[PBE] monoclinic Ti5SnP6 (C2/m): density of states within about 0.4 eV of the Fermi level = 0.526 states/eV per atom
[PBEsol] zinc-blende InAs (F-43m) (remark: without LO-TO splitting): top optical phonon = 215 cm⁻¹ [measured: highest zone-centre phonon 216.3 cm⁻¹ (Raman line scan)]
[SevenNet-l3i5 (machine-learned potential)] tetragonal CuCoNi (I4mm): elastic constant C44 = 120.4 GPa, Poisson's ratio (Hill average) = 0.321, longitudinal speed of sound in a polycrystal = 5.766 km/s, transverse speed of sound in a polycrystal = 2.960 km/s, elastic Debye temperature = 442.0 K
[PBE+D3(BJ)] W2SeTe3 (P3m1), -2.4% biaxial strain in the (0001) plane, other dimensions held: energy relative to the unstrained cell = 16.42 meV/atom, mean in-plane stress, positive in tension = -4.959 GPa